[r2SCAN+rVV10] ThIrGe3 (Cmmm, orthorhombic), (201) face: γ_surf = 1.56 J m-2
[r2SCAN+rVV10] delafossite AgScO2 (R-3m, rhombohedral): E_form = -2.53 eV per atom
[DFT-r2SCAN] W2NiB2 (Immm), (011) surface, no spin: electron work function = 4.70 eV
[VASP (PBEsol)] Ta-doped WS2 (10^20.62 cm⁻³) grown at 1100 °C with an anion share of 0.65 (remark: in holes, at the solubility limit): log10 of the doping limit in cm⁻³ = 20.97
[rev-vdW-DF2] Pb7HgI16 (C2/m, monoclinic): E_form = -0.58 eV per atom
[our DFT code (r2SCAN)] CuAlO2 grown in a hydrogen ambient (10^0 bar, 1070 °C, anion share 0.7, Cu share 1) with Mg at a doping level of 10^20.6 cm⁻³ and given a post-growth anneal at 600 °C (remark: hydrogen from H2 or its compound with the anion, whichever gives it the lower chemical potential; in holes, at the solubility limit): log10 of the doping limit in cm⁻³ = 20.66
[r2SCAN+D4] GeTe (Pmn21, orthorhombic): atomic volume = 28.1 Å3/atom; vs expt.: GeTe (Fm-3m): volume = 27.16 Å³/atom (diffraction)
[r2SCAN+rVV10] Ba3AsO (Pnma, orthorhombic), (100) face: γ_surf = 0.31 J m-2
[our DFT code (PBEsol)] SiO2: α-quartz with 3 C and 1 H added, and 3 Si removed, in charge state +1, structure c9850f: total energy change from the initial state = 2.04 eV
[DFT-r2SCAN] tetragonal MoB: E_form = -0.53 eV per atom; vs expt.: formation enthalpy = -104 kJ/mol (at 298 K)
[DFT-r2SCAN] FeSi2 (Fm-3m, cubic): E_form = -0.08 eV per atom; vs expt.: FeSi2 (β-lebeauite, Cmce): formation enthalpy = -19.4 kcal/mol (298 K)
[DFT-r2SCAN] CoNiGaGe (P21): atomic volume = 12.1 Å3/atom
[DFT-PBE] ZrIr (Pm-3m, cubic): net magnetization = 0.00 Bohr magnetons per atom
[DFT-r2SCAN] Bi2WO6 (Aea2, orthorhombic): crystallographic density Dx = 9.23 g/cc, cohesive energy per atom = 5.13 eV per atom; vs expt.: Bi2WO6 (Pca21): density = 9.5 g/cm³
[our DFT code (PBEsol)] Si: the Si(001) surface with 1 C, 2 F and 1 H added, and 1 Si removed, structure e22f64: total energy change from the initial state = 0.00 eV
[r2SCAN+rVV10] K3BO3 (P21/c): crystallographic density Dx = 2.63 g/cc, energy above the lowest-energy combination of other phases = -88 meV per atom, cohesive energy per atom = 4.66 eV per atom